Computed values

Q: What does DFT (r2SCAN) give for a (100) slab of MnFe₃ (I4/mmm, no. 139) (6.9 Å thick) (remark: doubtful: it includes the strain energy of another functional's geometry)?
A: The E_surf is 1.60 J/m2.

Q: What does hybrid DFT (HSE06) give for M'-YTaO₄?
A: The computed max. energy gap near EF is 5.660 eV and the computed occupied-unoccupied gap is 5.660 eV.
In experiments on it, the optical gap is 5.1 eV (at an unstated temperature, from absorption and luminescence, on a powder).

Task: estimate the r2SCAN+D3(BJ) result for a two-dimensional crystal of PdNb₂Te₆ (C2/m, no. 12) (layer number N = 1).
Answer: enthalpy of formation -0.36 eV/atom

Task: estimate the hybrid DFT (HSE06) result for a (11-20) slab of Ga₃B₂NP₄ (R3m, no. 160) (6.9 Å thick).
Answer: computed minimum direct band gap 1.823 eV

Task: estimate the DFT (PBEsol) result for V3Cr3W2 (C2) (remark: doubtful: it relaxed to a cell whose proportions differ from the given one's by over 8%).
Answer: average DOS within approximately ±0.4 eV of the Fermi level 0.719 states/eV per atom and mixing energy relative to V₃W and Cr₃W in the Immm structure -62.81 meV/atom

Task: estimate the hybrid DFT (HSE06) result for neutral V_{O} (site 3 of 4) in MgZrGe₂O₇ (C2, no. 5) (supercell of 33 atoms).
Answer: computed max. energy gap near EF 5.022 eV and computed occupied-unoccupied gap 5.022 eV

Q: What does DFT (PBEsol) give for a (100) slab of BeHgS₂ (Pna2₁, no. 33) (16.0 Å thick)?
A: The E_surf is 0.38 J/m2.

Task: estimate the MGGAC result for La_{W} (12-fold site) in W (Pm-3n, no. 223) (12.5% La-doped).
Answer: average DOS within approximately ±0.4 eV of the Fermi level 0.845 states/eV per atom

Q: What does PBEsol+DMFT give for a (10-10) slab of Zr₃FeAl₃Si₂ (P-62m, no. 189) (11.4 Å thick)?
A: The largest persistent d-electron local moment in the paramagnet is 0.141 Bohr magnetons, the largest equal-time local magnetic moment of any d shell is 1.702 Bohr magnetons and the quasiparticle mass renormalization is 1.073.

Task: estimate the PET-OMAD-S (machine-learned potential) result for SnPb₂CdTe₄ (P2/m, no. 10).
Answer: shear sound speed (polycrystalline) 1.654 km/s and θD from elastic constants 174.8 K

Q: What does DFT (LDA) give for a (001) slab of Ca₃MgIn (Cmcm, no. 63) (5.4 Å thick) (remark: doubtful: it includes the strain energy of another functional's geometry)?
A: The E_surf is 0.67 J/m2.

Q: What does HISS give for a (010) film of LaRu2B2 (about 9 Å thick, with Y for the outermost La)?
A: The average DOS within approximately ±0.2 eV of the Fermi level is 0.302 states/eV per atom.

Task: estimate the hybrid DFT (HSE06) result for Hf4AlP (P4/mcc).
Answer: average DOS within approximately ±0.4 eV of the Fermi level 0.411 states/eV per atom

Q: What does DFT (r2SCAN) give for Y₃GaN (Cmcm, no. 63)?
A: The unit-cell edge length a is 3.646 Å, the b is 12.47 Å and the c is 9.476 Å.

Task: estimate the DFT (r2SCAN) result for neutral V_{W} in W₄Cr₅ (I4/mmm, no. 139) (27-atom supercell, Cr-rich conditions).
Answer: E_form 3.98 eV

Q: What does PBEsol+SOC give for F_{O} (site 1 of 5) in CoC₁₄N₂H₁₈O₅ (Pm, no. 6) (sublattice concentration 1/5)?
A: The net spin magnetic moment per cell is 1.998 Bohr magnetons, the highest spin moment of any atom is 2.287 Bohr magnetons and the highest atom-resolved orbital moment mL in absolute value is 0.247 Bohr magnetons.